DFT results

When dhcp cobalt (0001) (4.0 Å thick) is calculated with r²SCAN (remark: doubtful: it includes the strain energy of another functional's geometry), the surface energy per unit area is 2.23 J m⁻². Experimentally, Co (Fm-3m) has a mean surface energy of 2.282 J/m² (high temperature, near melting point).

We ran GGA-PBEsol on hcp silver (P6$_3$/mmc) and found that its DOS within ~0.4 eV of E$_F$ is 0.284 states/eV per atom.

We ran r2SCAN+rVV10 on the (100) surface of RuB2 (Pmmn) (7.1 Å film) and found that its electron work function is 4.93 eV.

We ran GGA-PBEsol on InAlCTe (R3m) (remark: without LO-TO splitting) and found that its highest-frequency Γ mode without LO–TO splitting is 687 1/cm.

We ran PBEsol+D3(BJ) on Ga$_2$NAs (11$\bar{2}$0) (P3m1) (7.1 Å thick) and found that its E$_{vac}$ − E$_{CBM}$ is 4.39 eV.

When VPtNi (010) (Imm2) (9.1 Å thick) is calculated with GGA-PBE, the mean distance to the closest neighbouring atom is 2.528 Å, the film thickness measured between the outermost atomic centers is 7.362 Å and the shortest interatomic distance is 2.474 Å.

We ran LDA on Mg2SSe (P4/mmm) and found that its theoretical smallest valence-to-conduction band gap at the same k-point is 2.133 eV.

When SnGe$_2$Si$_3$N$_8$ (Pm) is calculated with GGA-PBE, the theoretical widest DOS gap near the Fermi level E$_F$ is 2.774 eV and the theoretical E$_{gap}$ (HOMO-LUMO) is 2.774 eV.

We ran GGA-PBE on hydrogen at the oxygen position (HO) in CaPd$_3$O$_4$ (Pm$\bar{3}$n) (substitution level 1/16) and found that its DOS within ~0.4 eV of E$_F$ is 0.259 states/eV per atom.

When Sn$_2$Si$_3$C$_4$Ge (Cm) is calculated with GGA-PBE, the DOS within ~0.4 eV of E$_F$ is 0.094 states/eV per atom.

When ScZrCo$_4$ (F$\bar{4}$3m) is calculated with GGA-PBEsol, the DOS within ~0.4 eV of E$_F$ is 1.227 states/eV per atom.

We ran vdW-DF-cx on rock-salt lutetium bismuthide (001) (9.2 Å thick) and found that its surface energy per unit area is 0.76 J m⁻².

We ran GGA-PBEsol on manganese at the nickel position (MnNi) in NiZnAl$_4$ (I422) (substitution level 1/4) and found that its substitution energy E$_{sub}$ is 1.03 eV.

When FePtNi (P3m1) is calculated with GGA-PBE, the lattice constant a is 2.673 Å, the lattice parameter c is 6.362 Å, the calculated density is 13.06 g/cc, the mean distance to the closest neighbouring atom is 2.547 Å and the shortest interatomic distance is 2.483 Å.

When LuSi$_2$ (lutetium disilicide) (P6/mmm) is calculated with GGA-PBE, the average volume per atom is 18.2 Å³ per atom. Experiment gives it a volume of 16.44 Å³/atom (diffraction).

When CaMgC$_4$ (010) (Cm) (3.7 Å thick) is calculated with GGA-PBE, the surface energy per unit area is 0.26 J m⁻².